First-principles data

CsMnI3 [P63/mmc], -3.6% biaxial strain in the (0001) plane by DFT (r2SCAN) -> largest on-site spin moment 4.448 μB, energy difference ΔE with respect to the unstrained lattice 12.56 meV/atom, mean biaxial stress (tension positive) -1.451 GPa; vs measured: unstrained CsMnI3 (P63/mmc): ordered moment 3.7 μB (powder, for Mn, neutron diffraction)
CoMnSSe [R3m, no. 160] by DFT (r2SCAN) -> DOS within ~0.4 eV of E$_F$ 0.408 states/eV per atom, DOS spin polarization near E$_F$ 10.84 %, largest on-site spin moment 3.911 μB
ordered Al$_{0.5}$Ga$_{0.5}$N [Cm, no. 8] by MACE-MPA-0 (machine-learned potential) -> atomic volume 11.2 Å3/atom
ordered Si$_{1.5}$Ge$_{0.5}$C [P3m1, no. 156], P = 2 GPa by DFT (PBEsol) -> calculated energy gap 0.00 eV